| formula | symmetry | system | experiment | functional | remark | result |
|---|---|---|---|---|---|---|
| zinc-blende boron phosphide | F-43m | -3% biaxial strain in the (111) plane | BP (F-43m): smallest direct gap 4.25 eV (film, photo- and electroreflectance) | PBE0 | - | calculated min. direct gap 4.490 eV |
| rhombohedral Ga2InAlS6 | R3 | +2.4% biaxial strain in the (0001) plane | - | PBEsol | - | me* 0.09 m_e |
| KSn2 | Fd-3m | - | - | SevenNet-0 (machine-learned potential) | - | cell volume per atom 32.7 Å3/atom |
| rhombohedral bismuth oxyfluoride | R-3m | - | BiOF (P4/nmm): band gap 3.4 eV | HSE06@PBE | - | calculated energy band gap 4.17 eV |
| rhombohedral ordered Al1.5Ga0.5O3 | R3 | - | - | PBEsol | - | a-axis length 4.831 Å; unit-cell edge length c 13.12 Å; mass density 4.635 g cm⁻³; mean distance to the closest neighbouring atom 1.873 Å |
| monoclinic WCS | C2/m | at 10 GPa | - | r2SCAN | - | calculated energy band gap 0.00 eV |
| BiGa2Sb3Te9 | - | 2D sheet | - | revTPSS | - | calculated min. direct gap 0.354 eV |
| monoclinic PtIrSi2 | P21/m | +2% biaxial strain in the (010) plane | - | MACE-MPA-0 (machine-learned potential) | - | cell volume per atom 15.1 Å3/atom |
| orthorhombic Al8MoTi3 | Amm2 | - | - | MACE-MPA-0 (machine-learned potential) | - | arithmetic mean of the Voigt and Reuss shear moduli 68.45 GPa; VRH-averaged elastic modulus E 174.9 GPa; Poisson's ratio (Voigt–Reuss–Hill average) 0.278; polycrystalline P-wave velocity 7.414 km/s; vt (polycrystal) 4.114 km/s; Debye temperature derived from elastic moduli 546.2 K |
| trigonal MoTaSe3Te | P3m1 | - | - | rev-vdW-DF2 | - | cell volume per atom 22.4 Å3/atom |
| BTaSi2 | R3m | at 8 GPa | - | PBE | - | average DOS within approximately ±0.2 eV of the Fermi level 0.368 states/eV per atom; mean carrier speed at the Fermi energy 5.889 10⁵ m/s |
| orthorhombic SnGe2O6 | C222 | - | - | HSE06@PBE | - | calculated min. direct gap 4.136 eV |
| BaAl2HfO6 | P4/mmm | - | - | WC | doubtful: it includes the strain energy of another functional's geometry | ΔHf -2.93 eV per atom |
| WMoS2Te2 | P3m1 | +1.5% biaxial strain in the (0001) plane | - | PBE+D3(BJ) | - | a-axis length 3.370 Å; unit-cell edge length c 12.88 Å; mass density 7.854 g cm⁻³; mean distance to the closest neighbouring atom 2.529 Å; shortest Mo–X distance (X in the first shell) 2.433 Å; distance from Mo to its farthest first-shell neighbor 2.713 Å |
| alpha-tin | - | - | bulk modulus 43 GPa (diamond cubic (alpha)) | WC | - | bulk modulus 42 GPa |
| orthorhombic HfPbLi2Se4 | Pmm2 | at 2 GPa | - | PBEsol | - | distance from Se to its farthest first-shell neighbor 2.836 Å; volumetric strain -5.080 % |